Calculated properties

## Ba2 Pt1 Si1 [Amm2], (010) face, 10.1-Å-thick slab
PET-OMat-S (machine-learned potential) results
surface energy: 0.46 J/m2

## Nb2O3 [C2/c], (100) surface, 8.2 Å film
HISS+SOC results
remark: doubtful
electron affinity: 4.39 eV

## Cd1 Hg1 S4 Zn2 [Pm], Cd_Zn× (site 2 of 2), 32-atom cell, μi = μi(pure element)
HSE06 results
formation energy: 0.27 eV

## Hf2 S6 Sn1 [P3̄1m], two-dimensional (2D) nanosheet, 1 layer thick
rVV10 results
hole mass (harmonic mean over directions): 0.298 m_e

## Au2 Ba1 Sn1 [P6₃/mmc], Cu_Au, x_Cu = 25%
TM results
density of states within about 0.4 eV of the Fermi level: 0.448 states/eV per atom

## S4 Ta3 [P6₃/m], Cl_S (6-fold site), substitution level 1/16
GAM results
substitution energy: 1.30 eV

## Cu2 Li2 O6 Te1 [C2/m], Cu_Li×, cell size N_atoms = 33
HSE06 results
remark: doubtful
calculated widest gap near the Fermi level: 1.255 eV

## Br6 Ca2 Pb1, v_Br× (next to 1 Ca and 2 Pb) in a sheet, cell size N_atoms = 27
r²SCAN+rVV10 results
net spin moment of the cell: 1 μB
largest spin moment on one atom: 0.184 μB

## bcc strontium
r²SCAN results
calculated band gap: 0.00 eV
experiment: Sr (phase not stated): band gap = 0 eV (metallic, no gap)

## Al1 Cr1 Mn1 Ti1 [F4̄3m]
r²SCAN results
remark: doubtful
density of states within about 0.2 eV of the Fermi level: 0.670 states/eV per atom
mean Fermi velocity: 2.723 10⁵ m/s
spin polarisation near the Fermi level: -87.27 %
largest spin moment on one atom: 2.580 μB

## Ag2 B1 Ga1 S4 [I4̄], (100) face, 8.2-Å-thick slab
HISS results
electron affinity: 3.63 eV

## Ag1 Rh2 Sn2 [P4/mbm]
r²SCAN+D3(BJ)-ATM results
density of states within about 0.2 eV of the Fermi level: 0.342 states/eV per atom

## Al3 As1 Ga3 Sb5 [P3m1], Cd_Ga (site 2 of 3), substitution level 1/12
r²SCAN50 results
remark: doubtful
calculated widest gap near the Fermi level: 1.252 eV
net spin moment of the cell: 0.000 μB
largest spin moment on one atom: 0.000 μB

## Ta5W6Mo [Immm]
SevenNet-0 (machine-learned potential) results
shear modulus (Hill average): 45.76 GPa
Young's modulus (Hill average): 129.7 GPa
Poisson's ratio (Hill average): 0.417
longitudinal speed of sound in a polycrystal: 4.329 km/s
transverse speed of sound in a polycrystal: 1.631 km/s
elastic Debye temperature: 214.6 K

## Al1 Au1 Y1 [Pnma]
r²SCAN results
density of states within about 0.4 eV of the Fermi level: 0.464 states/eV per atom

## Al1 Co1 Rh1 Ru1 [P3m1], (112̄0) face, 4.1-Å-thick slab
HISS results
calculated band gap: 0.00 eV

## GeCu2O4 [Fddd]
r²SCAN results
largest spin moment on one atom: 0.687 μB
experiment: GeCu2O4 (I41/amd): ordered moment = 0.89 μB (for Cu, roughly, at 2 K, by neutron diffraction, on a powder)

## Bi1 Mg2 Pd1 [P4/mmm], (110) face, 7.0-Å-thick slab
r²SCAN+SOC results
surface energy: 0.59 J/m2

## Cs1 S2 Sc1 [R3m], (112̄0) face, 5.7-Å-thick slab
r²SCAN+rVV10+SOC results
surface energy: 0.66 J/m2

## Ga3 Sc5 [C2/m], Hf_Sc (site 3 of 4), substitution level 1/20
GGA-PBEsol results
density of states within about 0.4 eV of the Fermi level: 0.959 states/eV per atom

## ordered La₄As₂.₅P₀.₅ [I4̄]
LAK results
density of states within about 0.4 eV of the Fermi level: 0.832 states/eV per atom

## GaAl4PSb4 [Imm2], (100) surface, 8.5 Å film
GGA-PBEsol results
ionization energy: 5.00 eV

## As1 Se5 Y6 [C2/m]
r²SCAN results
volume: 24.1 Å³/atom

## Bi1 In2 Pd8 [P4/mmm], Inᵢ×, 33-atom cell, μi = μi(pure element)
GGA-PBEsol results
formation energy: 0.00 eV

## Al1 Ga1 N3 Sc1 [P6₃mc], v_Al×, cell size N_atoms = 36
r²SCAN+D3(BJ) results
net spin moment of the cell: 2.999 μB
largest spin moment on one atom: 0.668 μB

## TiNbC2 [P4/mmm], (110) surface, 4.4 Å film
r²SCAN results
mean distance to the nearest neighbour: 2.130 Å
distance between the film's outermost nuclei: 2.245 Å
shortest distance between two atoms: 2.128 Å

## As1 Cl1 Hg3 S4 [P6₃mc], I_Cl, substitution level 1/4
rSCAN results
calculated widest gap near the Fermi level: 1.942 eV
calculated gap between filled and empty levels: 1.942 eV
experiment: As1 Cl1 Hg3 S4 (P63mc): optical gap = 2.41 eV (taken as an indirect gap, at room temperature, from a Tauc plot of absorption, on a single crystal)

## SiC [P3m1], Zn substituting for Si (site 4 of 5), 1 in 20
r²SCAN+rVV10 results
substitution energy: 4.42 eV

## Co3 Fe1 Ga2 [P3̄m1]
MACE-MPA-0 (machine-learned potential) results
bulk modulus: 195 GPa

## Bi1 C2 Ge1 Hf4 [P6̄m2], Sb_Ge, substitution level 1/4
r²SCAN+D3(BJ)-ATM+SOC results
remark: doubtful: it includes the strain energy of another functional's geometry
substitution energy: 0.18 eV

## PtPd2In [P4/mmm], Au substituting for Pd, 25% Au
LDA (VWN) results
density of states within about 0.4 eV of the Fermi level: 0.573 states/eV per atom

## C2 W1 Y1 [Pnma], (110) face, 7.2-Å-thick slab
PET-OMat-S (machine-learned potential) results
surface energy: 2.21 J/m2